Heusler AlNbRu2, (110) face, 4.3 Å thick film | DFT-PBEsol | electronic DOS in a window of about ±0.2 eV centered on the Fermi energy: 0.883 states/eV per atom
ordered W0.25Mo0.75S2 (Pmm2, no. 25), neutral V_S (site 4 of 4), relative to the pure elements, supercell of 24 atoms | optB86b-vdW (remark: doubtful: it includes the strain energy of another functional's geometry) | energy of formation: 3.23 eV
AgInCl4 (silver indium chloride) (C2/m, no. 12), 2D sheet, number of layers: 2 | DFT-HSE06 | valence band maximum below the vacuum level: 7.67 eV
TiCo intermetallic (Pm-3m, no. 221), (110) face, 8.3 Å thick film | DFT-r2SCAN (remark: doubtful) | magnetic moment: 0.15 Bohr magnetons per atom
BiSb3Se3Te3 (P1, no. 1) | PBE+D3(BJ) | lattice parameter a: 4.178 Å | unit-cell edge length b: 7.235 Å | c lattice constant: 10.02 Å
RhCo (P-6m2), Ni substituting for Co, under +2% of biaxial strain in the (0001) plane, 5.56% Ni | DFT-PBEsol | lattice parameter a: 2.672 Å | c lattice constant: 4.084 Å | ⟨d⟩ from the doped site to its 12 NNs: 2.618 Å | relative change in volume per atom: -0.057 %
AsAuBiCl (R3m, no. 160), 2D sheet, number of layers: 1 | PBE+D3(BJ) | electronic DOS in a window of about ±0.2 eV centered on the Fermi energy: 0.596 states/eV per atom
ordered ZrGe0.5Si1.5 (C2/m, no. 12), (001) face, 22.3 Å thick film | DFT (LDA) | work function Φ: 4.25 eV
LaMnAs (lanthanum manganese arsenide) (P4/nmm, no. 129) | DFT-PBEsol | C13: 63.24 GPa | C33: 46.33 GPa | C44: 33.34 GPa | largest atomic spin magnetic moment: 1.283 μ_B
1T-platinum ditelluride, neutral Pt_Te, simulation box of 27 atoms | DFT (LDA) | electronic DOS in a window of about ±0.4 eV centered on the Fermi energy: 0.366 states/eV per atom
W2Mo5 (R-3m), (0001) surface, 12.7 Å film | DFT-PBE (remark: doubtful: it includes the strain energy of another functional's geometry) | γ_surf: 3.09 J m⁻²
Zn2STe (P3m1), (11-20) surface, 4.0 Å film | DFT-PBEsol | mean NN distance: 2.324 Å | slab thickness between the outermost nuclei: 2.857 Å | minimum distance between any two atoms: 2.244 Å
β-GaSe (P63/mmc), sheet, 3 layers | PBE+D3(BJ) | valence band maximum below the vacuum level: 5.32 eV; vs measured: GaSe (phase not stated): ionisation energy 5.4 eV
stishovite (silicon(IV) oxide) | rVV10 | calculated band-gap energy: 5.33 eV; vs measured: optical gap 8.75 eV (single crystal, 290 K, optical absorption threshold)
ordered Sn0.25Ge0.625Si0.125 (P3m1, no. 156) | DFT-r2SCAN | lattice parameter a: 4.155 Å | c lattice constant: 13.62 Å
Ge2PbSi (Cm, no. 8) | PET-OMAD-S (machine-learned potential) | VRH shear modulus G: 26.25 GPa | Hill Young's modulus EH: 67.72 GPa | maximum phonon frequency at Γ (simulation cell): 369.9 1/cm | ν (Hill average): 0.290 | polycrystalline longitudinal sound velocity: 3.810 km/s | transverse sound velocity vt of the polycrystalline aggregate: 2.073 km/s
ordered PdTe0.25Se0.25S1.5 (P1, no. 1) | rev-vdW-DF2 (remark: doubtful: it relaxed to a cell whose proportions differ from the given one's by over 8%) | average volume per atom: 19.7 A^3/atom
IrPtSi2 (iridium platinum silicide) (P2_1/m, no. 11), (010) face, 5.4 Å thick film | SevenNet-l3i5 (machine-learned potential) | γ_surf: 1.55 J m⁻²
indium(II) selenide (R3m, no. 160), 2D sheet, number of layers: 3 | DFT (LDA) | calculated band-gap energy: 0.65 eV; vs measured: InSe (gamma, layered, R3m): optical gap 1.48 eV (few layers, 5 layers, 300 K, photoluminescence)
TiCoSi (titanium cobalt silicide) (P31m, no. 157), Ga_Si (next to 3 Co and 6 Ti), 1 out of 9 | DFT-PBE | lattice parameter a: 6.047 Å | c lattice constant: 3.715 Å | ⟨d⟩ from the doped site to its 9 NNs: 2.543 Å | relative change in volume per atom: 0.810 %
Pt3Cd intermetallic (Pm-3m, no. 221) | DFT (LDA) | calculated band-gap energy: 0.00 eV
In4Sb3As (P-43m) | optB88-vdW | bulk modulus K: 39 GPa
ordered In0.5Ga0.5S, neutral V_S (next to 3 In) in a sheet, simulation box of 36 atoms | DFT-r2SCAN (remark: doubtful) | E_vac − E_CBM: 4.59 eV
ordered Ga0.5Al0.5As (P3m1, no. 156), Hg_Al, -0.8% biaxial strain in the (0001) plane, 1/9 doping | WC | calculated largest Eg near the Fermi energy: 0.638 eV | calculated E_LUMO − E_HOMO: 0.000 eV